{"compound": "M'-YTaO4", "method": "DFT-HSE06", "theoretical smallest valence-to-conduction band separation at the same k-point [eV]": 6.10, "experimental value": "YTaO4 (C2/c): band gap 5.0 eV (transmittance)"}
{"compound": "Al3O3(PO4)", "space_group": "No. 160", "method": "DFT-HSE06", "theoretical smallest valence-to-conduction band separation at the same k-point [eV]": 7.49}